When monoclinic Ag1 Au1 Mo16 (C2/m) is calculated with r²SCAN, the atomic volume is 15.9 A^3/atom.
We ran r²SCAN on rhombohedral Pb3 S2 Se3 Sn2 (R3m) and found that its atomic volume is 27.5 A^3/atom.
When TiS (P63/mmc) is calculated with BEEF-vdW, the atomic volume is 14.9 A^3/atom. In experiments on it, the volume is 15.18 Å³/atom (diffraction).
We ran PET-OMat-S (machine-learned potential) on hexagonal Ge1 Hf3 Si2 Ta3 (P-62m) and found that its atomic volume is 17.9 A^3/atom.
We ran rMS-RPBEl on tetragonal Al2 As1 Ga1 Sb2 (I4mm) and found that its atomic volume is 22.0 A^3/atom.
We ran HSE06 on trigonal Be1 Cd3 Mg2 Se6 (P3m1) and found that its atomic volume is 26.1 A^3/atom.
We ran LDA on cubic Au1 Co7 (Fm-3m) and found that its atomic volume is 11.1 A^3/atom.
When Ba4PdCuZn2 (P-6m2) is calculated with BEEF-vdW, the atomic volume is 39.0 A^3/atom.
We ran r²SCAN on monoclinic Ag3 Br3 Cs2 I2 (C2/m) and found that its atomic volume is 36.0 A^3/atom.
When monoclinic O5 Sc2 Sr2 (C2/m) is calculated with r²SCAN, the atomic volume is 14.8 A^3/atom.
When Bi2ScS4Cl (C2/m) (at 1.5 GPa) is calculated with HSE06, the atomic volume is 22.6 A^3/atom.
We ran r²SCAN on cubic Au1 In1 Sb1 (F-43m) and found that its atomic volume is 25.3 A^3/atom.
When tetragonal ordered Na0.5Li0.5Sn2Cl5 (I422) (at 2 GPa) is calculated with PET-MAD-S 1.6 (machine-learned potential), the atomic volume is 24.0 A^3/atom.
We ran HSE06 on Rh4CoAl5 (P4/mmm) and found that its atomic volume is 12.9 A^3/atom.
We ran r²SCAN on orthorhombic Rh3 Zn1 (Imm2) and found that its atomic volume is 13.7 A^3/atom.
When tetragonal zircon bismuth vanadate (I41/amd) (-1.6% biaxial strain in the (100) plane) is calculated with MACE-MPA-0 (machine-learned potential), the atomic volume is 14.5 A^3/atom. Experimentally, unstrained BiVO4 (I41/amd) has a volume of 14.63 Å³/atom (diffraction).
We ran HSE06 on cubic Mn3Ga (Fm-3m) (remark: doubtful) and found that its atomic volume is 16.0 A^3/atom.
We ran r²SCAN on Cu2InMnSe4 (I-42m) and found that its atomic volume is 23.4 A^3/atom.
We ran r²SCAN on tetragonal Al3 Co3 Nb2 (P4mm) (+2.25% uniaxial strain along [110]) and found that its atomic volume is 13.8 A^3/atom.
We ran PBEsol on wurtz-stannite copper zinc silicon sulfide (+0.75% uniaxial strain along [001]) and found that its atomic volume is 17.6 A^3/atom. Experiment gives unstrained Cu2ZnSiS4 (Pmn21) a volume of 18.26 Å³/atom (296 K, diffraction).
We ran rev-vdW-DF2 on cubic Au2 Co1 Sn1 (Fm-3m) (remark: not the ground state) and found that its atomic volume is 17.3 A^3/atom.
We ran MACE-MPA-0 (machine-learned potential) on monoclinic ordered Ta0.5Nb0.5N (Cm) (at 3 GPa) and found that its atomic volume is 12.6 A^3/atom.
When cubic krypton (Fm-3m) (+1% biaxial strain in the (111) plane) is calculated with r²SCAN+D3(BJ), the atomic volume is 47.0 A^3/atom.
When VCr7 (I4/mmm) (at 2 GPa) is calculated with r²SCAN+rVV10, the atomic volume is 11.4 A^3/atom.
We ran r²SCAN on cubic Ag4 Ba1 Sn1 (F-43m) and found that its atomic volume is 22.7 A^3/atom.
We ran HSE06+D3 on hexagonal CHF3 (P63) (at 8 GPa) and found that its atomic volume is 8.7 A^3/atom.
We ran HSE06+D3(BJ) on rhombohedral selenium (R-3m) and found that its atomic volume is 24.1 A^3/atom. Measurements on Se (P21/c) find a volume of 29.25 Å³/atom (150 K, diffraction).
We ran r²SCAN+D3(BJ) on orthorhombic C2 Cl4 N3 P1 (Cmcm) (-2% uniaxial strain along [001]) and found that its atomic volume is 19.0 A^3/atom.
When rhombohedral barium hexafluoroiridate(IV) (R-3m) (-3% uniaxial strain along [11-20]) is calculated with PBEsol, the atomic volume is 14.4 A^3/atom. In experiments on unstrained BaIrF6 (R-3), the volume is 14.38 Å³/atom (293 K, diffraction).
When orthorhombic Hf1 N1 Zr2 (Cmc21) is calculated with PBEsol, the atomic volume is 17.3 A^3/atom.
We ran PBEsol on monoclinic S4 Sc3 (C2/m) (-0.75% biaxial strain in the (010) plane) and found that its atomic volume is 19.1 A^3/atom.
When C26H16O2 (P21/c) (at 1.5 GPa) is calculated with PET-OMat-S+D3(BJ) (machine-learned potential), the atomic volume is 8.9 A^3/atom. When C26H16O2 (P21/c) at ambient pressure is measured, the volume is 10.26 Å³/atom (296 K, diffraction).